| Crystal | Symmetry | Case | Theory | Average high-frequency dielectric constant | Long-wavelength index of refraction (isotropic average) | Linear birefringence (e-ray index minus o-ray index) | experiment |
|---|---|---|---|---|---|---|---|
| 6H-silicon carbide | P6_3mc | starting from P63mc structure 2 | PBE | 7.073 | 2.659 | 0.045 | electronic permittivity = 6.7 (6H, 300 K), refractive index = 2.7 (6H), size of the birefringence = 0.043 (6-layer polytype, at 589 nm, Thibault's sodium-light value) |